| formula | symmetry | case | functional | remark | result | experimental value |
|---|---|---|---|---|---|---|
| amorphous In-Zn mixed oxide with a molar In-to-Zn ratio of 1:3 | - | Zn atom (bonded to 4 O; 2.48 Å from the defect) at an O vacancy (charge +2; the missing O was bonded to 1 In and 3 Zn; nearest metals Zn at 2.3 Å, Zn at 2.3 Å, Zn at 2.5 Å, In at 2.5 Å and Zn at 3.1 Å) | r²SCAN | such values missed their lab check; a learned potential made the glass; includes a lasting rearrangement of the glass | ⁶⁷Zn quadrupole coupling constant (C_Q) 39.1 MHz; electric field gradient asymmetry parameter 0.15 | - |
| amorphous In-Ga-Zn oxide (In:Ga:Zn = 1:3:2) | - | Zn atom (neighbours O at 1.87, 1.89 and 1.90 Å; nearest metal Zn at 2.78 Å; 2.33 Å from the defect) at an O vacancy (charge +2; the missing O was bonded to 1 In, 1 Ga and 2 Zn; nearest metals Ga at 1.9 Å, Zn at 2.3 Å, Zn at 2.3 Å, In at 2.8 Å and Zn at 3.4 Å) | r2SCAN ΔSCF | not checked against measurements; a learned potential made the glass; without the cell's charged background, about 0.2 eV higher per unit of positive charge | Zn 2p core-level binding energy shift relative to the Zn average in the defect-free film 0.66 eV | - |
| Zn-doped layered hexagonal BeO (8.33% of cation sites, layers held flat) | - | stress-free, one quasi-random Be44Zn4O48 cell | r2SCAN+rVV10 | the same calculation in HSE06 missed its lab check | theoretical energy gap (counting any defect levels) 5.9 eV | - |
| Si(100)-(2×1), with one H on each dimer atom, then modified (added HF: 2.5 per nm²) | - | recoil ejection of F from the surface, kick along the outward normal to the F atom, which has 1 F-Si bond to the surface and is outermost, 1.18 nm² cell at 0 K | r2SCAN+rVV10 on r2SCAN geometries | the same calculation in r2SCAN missed its lab check on differences between elements' cohesive energies | vertical dissociation energy for removing a neutral fluorine atom at fixed geometry 6.69 eV | - |
| amorphous In-Zn oxide (In:Zn = 2:1) | - | O atom (of those within 4 Å) whose 1s level changes most at an O vacancy (charge +2) | r2SCAN with a full core hole | such values missed their lab check; a learned potential made the glass; some sites aren't minima in HSE06; some sites include a lasting rearrangement of the glass | ⟨E_onset⟩ of the O K edge (mean of 35 sites, σ_abs = 0.25 Mb, broadening 1 eV, aligned to exp. ZnO peak) 531.26 eV; minimum O K-edge absorption onset over 35 sites (cross-section threshold 0.25 Mb, 1 eV broadening, calibrated to the measured ZnO peak) 530.71 eV; upper end of the range of oxygen K-edge onsets across 35 sites (defined at 0.25 Mb, 1 eV spectral broadening, energy axis calibrated with the measured ZnO peak) 531.94 eV; variability (1 SD) of the O K-edge absorption threshold across 35 sites 0.27 eV; mean O K-edge onset energy of the 4 sites coordinated by 2 In and 1 Zn (at a cross section of 0.25 Mb, 1 eV broadening, aligned to the experimental ZnO peak) 531.16 eV; mean O K-edge onset energy of the 3 sites coordinated by 2 In and 2 Zn (at a cross section of 0.25 Mb, 1 eV broadening, aligned to the experimental ZnO peak) 531.32 eV | - |
| α-cristobalite SiO2(101) with 4.9 single silanols per nm² | - | reaction O-Co(acac)2* + H2O → O-Co(OH)(acac)* + Hacac (co-reactant's ligand exchange; following O-H* + Co(acac)3 → O-Co(acac)2* + Hacac; the grafted Co is bonded to one O and one OH of the surface), 1.63 nm² cell | RPBE//r2SCAN+rVV10 | r2SCAN+rVV10 missed its lab check on barriers; a lower path may exist; a spin crossing wasn't calculated | activation barrier relative to the adsorbed state 1.15 eV; backward barrier from the adsorbed products 0.01 eV | - |
| rearranged form of amorphous Si3N4 with NH2 and NH, then modified (added HCl: 6.9 per nm²) | - | recoil ejection of SiCl2 from the surface, kick along the outward normal to the group SiCl2 as a whole, which has 2 Si-N bonds to the surface and whose Si lies 4.09 Å below the highest atom, 1.16 nm² cell at 0 K, one trajectory after a recoil of 28.07 eV, the departing fragment being the kicked atoms with any ligands that hung on them, less any that have broken away | r2SCAN molecular dynamics | a learned potential made the glass | Δz of the departing fragment at 7.3 fs 0.53 angstrom; Δz of the departing fragment at 14.65 fs 1.04 angstrom; Δz of the departing fragment at 22.08 fs 1.51 angstrom; Δz of the departing fragment at 31.04 fs 2.03 angstrom; Δz of the departing fragment at 40.45 fs 2.54 angstrom; Δz of the departing fragment at 50.54 fs 3.05 angstrom | - |
| loss of one H atom from adsorbed CH3CO to the Pt(111) surface, leaving CH2CO* and H* | - | - | rev-vdW-DF2 | not checked against measurements | reaction energy with each species adsorbed separately 0.00 eV | - |
| SiH4(ads) → SiH3(ads) + H(ads) on acetylacetonate-covered Ir(211) (1.6 ligands/nm²) | - | 1.82 nm² cell, acac: acetylacetonate | harmonic transition-state theory on RPBE//rev-vdW-DF2 | the layer rearranges into a lower form than its reference; it may split as it lands; the layer has a lower arrangement that the search missed; counts from the reactant's rearranged layer; the search may have missed a lower arrangement of the layer; the saddle is mainly another motion than the bond's breaking; further bonds break past the saddle; the reactant is unbound in this method, so this means little | log10(kf/s⁻¹) at 200 °C -0.3; log10(kf/s⁻¹) at 300 °C 1.7; log10(kf/s⁻¹) at 400 °C 3.1 | - |
| MoO2Cl2 adsorbed on the Cl-precovered (4.8 nm⁻²), Si-terminated (112) surface of tetragonal MoSi2 | - | 1.24 nm² cell | RPBE//rev-vdW-DF2 | the same calculation in rev-vdW-DF2 missed its lab check on clean surfaces; the surface itself rearranges; the layer rearranges into a higher form than its reference, and a lower one may exist | adsorption energy (negative values indicate binding) 0.27 eV | - |
| ordered Hf0.5Zr0.5O2 | Pc | hafnium-site titanium paired with hafnium-site yttrium, polar orthorhombic phase, Hf and Zr in alternate (001) planes, charge 0, spin 1/2, about C1 symmetry, nucleus: Zr with 7 O at 2.03 to 2.29 Å, 2.27 Å from the atom with the most spin | HSE | hardly checked against measurements for such a metal; a lower, rearranged state exists; the isotropic part is numerically unsure by about 3 MHz; the isotropic part lacks core polarization | ⁹¹Zr Fermi contact term A_iso 5.26 MHz | - |
| HfOsP | P-62m | - | RPBE | the lattice has imaginary phonons at 295 K in one or more functionals | a-axis lattice constant 6.4505 angstrom; unit-cell edge length c 3.8689 angstrom | a = 6.417, c = 3.792 Å (powder X-ray diffraction) |